Within hybrid DFT (HSE06), Ca3Hf2Se7 (I4/mmm) is found to have a calculated lowest direct band-gap energy E_dir of 1.195 eV. Within hybrid DFT (HSE06), Ba3ZnAs2O (P4/mmm) (pressurized to 2 GPa) is found to have a calculated lowest direct band-gap energy E_dir of 1.008 eV and an optical transition energy (median) of 5.042 eV. PbTaNbV2O11 (R3m) (-1% equibiaxial strain in (0001)) was studied in DFT (r2SCAN), where its calculated lowest direct band-gap energy E_dir equals 2.844 eV. Within mBEEF, CaAl2Te4 (P-42m) is found to have a calculated lowest direct band-gap energy E_dir of 1.992 eV. B4BiAsSb2 (Amm2) (under biaxial strain of +1.6% in the (001) plane, other dimensions fixed) was studied in hybrid DFT (HSE06), where its calculated lowest direct band-gap energy E_dir equals 0.973 eV, its optical transition energy (median) equals 5.389 eV, its elastic strain energy equals 7.041 meV/atom and its direction-averaged in-plane stress σ_ip (positive for tension) equals 3.986 GPa. Within DD-RSH-CAM, Ba2GaVO6 (Fm-3m) is found to have a calculated lowest direct band-gap energy E_dir of 3.788 eV. WOF4 (C2/c) was studied in HISS, where its calculated lowest direct band-gap energy E_dir equals 7.106 eV. As measured, Li3PO4 (Pnma) has an optical gap of 8.37 eV (single crystal, 78 K, optical absorption edge at K = 100 cm-1). gamma-Li3PO4 was studied in hybrid DFT (HSE06), where its calculated lowest direct band-gap energy E_dir equals 7.894 eV. Within hybrid DFT (HSE06), Sr2Bi2O7 (C2/m) (lattice parameters set to Ba2Bi2O7 values) is found to have a calculated lowest direct band-gap energy E_dir of 2.383 eV and an optical transition energy (median) of 7.001 eV. Within HSE06+D3, C4H4Cl2HgN2O (P21/c) (pressurized to 4.5 GPa) is found to have a calculated lowest direct band-gap energy E_dir of 4.171 eV and a hole effective mass (harmonic mean over directions) of 4.742 m₀. Within DFT (LDA), SO2 (Aea2) (pressurized to 1.5 GPa) is found to have a calculated lowest direct band-gap energy E_dir of 2.555 eV. Within HSEsol, CsHgTlCl6 (P312) is found to have a calculated lowest direct band-gap energy E_dir of 3.338 eV.